Within r²SCAN, SrLuFe₂O₅ (Pmma) is found to have a magnetization M of 0.00 μ_B/atom.

ordered Mg₀.₅Cd₀.₅Te (P3m1) was studied in PBEsol (remark: doubtful), where its average ε_∞ equals 6.927 and its long-wavelength refractive index n_∞ averaged over polarisation directions equals 2.632.

Within PBEsol, VNbO4 (Cmmm) is found to have a magnetization M of 0.31 μ_B/atom.

ordered Mg₀.₂₅Zn₀.₇₅O (Pmm2) (+1.5% biaxial strain in the (001) plane) was studied in PBE, where its electron effective mass equals 0.20 m_0.

Within PBE, HfO2 (P42/nmc) (+2% biaxial strain in the (110) plane) is found to have a calculated min. direct gap of 4.665 eV. As measured, unstrained HfO2 (monoclinic, P21/c) has a smallest direct gap of 5.61 eV (powder, 300 K, diffuse reflectance).

L12 PtAu₃ (-0.5% uniaxial strain along [111]) was studied in EAM (force field), where its volume equals 17.2 Å³/atom.

Within MACE-MPA-0 (machine-learned potential), Ni2CuSn (P3m1) (-1.5% biaxial strain in the (0001) plane) is found to have an elastic strain energy of 5.724 meV atom⁻¹ and a ⟨σ_∥⟩ (tension positive) of -4.626 GPa.

Within PET-MAD-S 1.6+D3(BJ) (machine-learned potential), cadmium metastannate (R32) (+2.25% uniaxial strain along [1-100]) is found to have an elastic strain energy of 2.693 meV atom⁻¹ and a uniaxial stress (tension positive) of 3.000 GPa.

Within PBE+D3(BJ), LiAgSe (F4̄3m) is found to have a Voigt–Reuss–Hill shear modulus of 16.65 GPa, a polycrystalline Young's modulus (Hill) of 45.30 GPa, a C11 of 72.69 GPa, a C12 of 45.07 GPa and a C44 of 18.86 GPa.

NbWN₂Cl₂ (Cm) (-2.4% biaxial strain in the (100) plane) was studied in vdW-DF-C09, where its volume equals 14.1 Å³/atom.

Within PBEsol, SnGe₂Te₃ (P3̄m1) is found to have a volume of 28.2 Å³/atom.

Within PBEsol, zinc-blende hafnium carbide (F4̄3m) is found to have a volume of 15.6 Å³/atom.

Within PBEsol, rock-salt SnS (Fm-3m) is found to have a volume of 23.6 Å³/atom. Experimentally, it has a volume of 24.39 Å³/atom (diffraction).

GaB₂N₃ (Imm2) (-0.8% biaxial strain in the (001) plane) was studied in HSE06@PBE, where its calculated electronic band gap equals 4.08 eV.

Within r²SCAN, W₂CuNiAl₈ (P4/mmm) is found to have a volume of 17.4 Å³/atom.

Within PBE, La₂PdNiAl₆ (P4mm) is found to have a maximum local spin moment of 0.000 Bohr magnetons.

Ba3TaTi2O9 (P4/mmm) (+2.25% shear strain between [100] and [001]) was studied in PBE, where its elastic strain energy equals 2.141 meV atom⁻¹ and its stress in shear equals 2.277 GPa.

Within PBE, CdZrNSb (P3m1) is found to have a theoretical density of 5.586 g/cm^3, an avg. NN distance r_NN of 2.281 Å, a lattice parameter a of 4.151 Å, a lattice parameter c of 6.760 Å and an average distance from the Zr site to its first coordination shell of 1.929 Å.

Within EAM (force field), PdPt3 (Pm-3m) (+1.2% shear strain between [110] and [001]) is found to have an elastic strain energy of 0.550 meV atom⁻¹ and a stress in shear of 0.985 GPa.

Within PET-MAD-S 1.6 (machine-learned potential), TiVCN (P4/mmm) is found to have a lowest optical-branch frequency at the BZ center (negative for an imaginary mode) of 160.6 cm-1.

LaBiAl₂O₆ (P4/mmm) was studied in PBEsol, where its lowest optical-branch frequency at the BZ center (negative for an imaginary mode) equals -126.5 cm-1.

Within r²SCAN, ordered Sn₀.₁₂₅Si₀.₈₇₅ (Amm2) (+2% biaxial strain in the (001) plane, other dimensions held) is found to have a lowest optical-branch frequency at the BZ center (negative for an imaginary mode) of 75.70 cm-1.

Within r2SCAN+rVV10, Ga₆Se₂Te₇ (C2/m) is found to have a near-Fermi-level density of states (DOS, window half-width ≈ 0.4 eV) of 0.334 states/eV per atom.

Within SCAN, selenium (Pmc2₁) (at 1.5 GPa) (remark: doubtful: it includes the strain energy of another functional's geometry) is found to have an enthalpy relative to the P3121 phase of 157.0 meV atom⁻¹.